First-principles data

According to PBEsol, SrBr2 [Fm-3m, #225] (in the SrCl2 lattice) has a Hill shear modulus of 15.23 GPa, an isotropic Young's modulus in the Voigt–Reuss–Hill (VRH) scheme of 42.35 GPa, an elastic stiffness constant C11 of 108.8 GPa, an elastic stiffness constant C12 of 42.59 GPa and an elastic stiffness constant C44 of 8.51 GPa. According to SevenNet-0 (machine-learned potential), Cu2PF [P-4m2, #115] has a Hill shear modulus of 16.73 GPa, an isotropic Young's modulus in the Voigt–Reuss–Hill (VRH) scheme of 47.40 GPa, an elastic stiffness constant C11 of 115.3 GPa, an elastic stiffness constant C12 of 50.48 GPa, an elastic stiffness constant C13 of 98.69 GPa and an elastic stiffness constant C33 of 252.5 GPa. At the SevenNet-0 (machine-learned potential) level, NiPt6Ga [P4/mmm, #123] shows a Hill shear modulus of 45.09 GPa, an isotropic Young's modulus in the Voigt–Reuss–Hill (VRH) scheme of 126.8 GPa, an elastic stiffness constant C13 of 209.4 GPa, an elastic stiffness constant C33 of 256.5 GPa, an elastic stiffness constant C44 of 65.65 GPa and a maximum zone-centre vibrational frequency of the computational cell of 175.3 1/cm. At the PET-MAD-S 1.6 (machine-learned potential) level, LiAgF2 [Cm, #8] shows a Hill shear modulus of 16.20 GPa, an isotropic Young's modulus in the Voigt–Reuss–Hill (VRH) scheme of 44.89 GPa, a Poisson's ratio (Hill) of 0.385, a polycrystalline longitudinal elastic wave velocity vl of 3.986 km/s, a vt (polycrystal) of 1.721 km/s and a Debye temperature derived from elastic moduli of 255.8 K. According to PET-OMat-S (machine-learned potential), NbTaC2 [P4/mmm, #123] has a Hill shear modulus of 166.9 GPa, an isotropic Young's modulus in the Voigt–Reuss–Hill (VRH) scheme of 422.6 GPa, an elastic stiffness constant C11 of 511.6 GPa, an elastic stiffness constant C12 of 248.2 GPa, an elastic stiffness constant C13 of 141.2 GPa and an elastic stiffness constant C33 of 619.3 GPa. At the SevenNet-0 (machine-learned potential) level, HfTaC [R3m, #160] shows a Hill shear modulus of 58.48 GPa, an isotropic Young's modulus in the Voigt–Reuss–Hill (VRH) scheme of 160.3 GPa, an elastic stiffness constant C11 of 317.9 GPa, an elastic stiffness constant C12 of 149.9 GPa, an elastic stiffness constant C13 of 154.5 GPa and an elastic stiffness constant C33 of 307.8 GPa. At the PBE level, Al2PAs [R3m, #160] (in the Ga2PAs lattice) shows a Hill shear modulus of 44.18 GPa, an isotropic Young's modulus in the Voigt–Reuss–Hill (VRH) scheme of 109.8 GPa, an elastic stiffness constant C11 of 137.7 GPa, an elastic stiffness constant C12 of 41.98 GPa and an elastic stiffness constant C13 of 33.44 GPa. According to PET-OMat-S (machine-learned potential), CoSnSb2 [R3m, #160] has a Hill shear modulus of 5.63 GPa, an isotropic Young's modulus in the Voigt–Reuss–Hill (VRH) scheme of 16.27 GPa, an elastic stiffness constant C11 of 66.80 GPa, an elastic stiffness constant C12 of 48.28 GPa, an elastic stiffness constant C13 of 36.68 GPa and an elastic stiffness constant C33 of 61.71 GPa. At the PET-MAD-S 1.6 (machine-learned potential) level, Hg6S5Se [P3m1, #156] shows a Hill shear modulus of 13.09 GPa, an isotropic Young's modulus in the Voigt–Reuss–Hill (VRH) scheme of 36.27 GPa, an elastic stiffness constant C11 of 70.54 GPa, an elastic stiffness constant C12 of 46.21 GPa, an elastic stiffness constant C13 of 38.68 GPa and an elastic stiffness constant C33 of 84.68 GPa. At the SevenNet-0 (machine-learned potential) level, Li3Co2AgO6 [C2/m, #12] shows a Hill shear modulus of 28.35 GPa and an isotropic Young's modulus in the Voigt–Reuss–Hill (VRH) scheme of 76.48 GPa. According to PET-OMAD-S (machine-learned potential), In2TeS [R-3m, #166] has a Hill shear modulus of 17.48 GPa, an isotropic Young's modulus in the Voigt–Reuss–Hill (VRH) scheme of 47.18 GPa, an elastic stiffness constant C11 of 75.81 GPa, an elastic stiffness constant C12 of 43.16 GPa, an elastic stiffness constant C13 of 41.44 GPa and an elastic stiffness constant C33 of 68.01 GPa. In the lab, unstrained GaAs (F-43m) shows a shear modulus of 46.6 GPa, a Young's modulus of 117 GPa and a Poisson's ratio of 0.24. At the LDA level, GaAs [Pa-3, #205] (in the InAs lattice) (remark: doubtful: the k-mesh, or the interpolation on it, may be too coarse) shows a Hill shear modulus of 23.97 GPa, an isotropic Young's modulus in the Voigt–Reuss–Hill (VRH) scheme of 54.70 GPa, an elastic stiffness constant C11 of 53.55 GPa, an elastic stiffness constant C12 of 11.35 GPa, an elastic stiffness constant C44 of 26.09 GPa and a Poisson's ratio (Hill) of 0.141.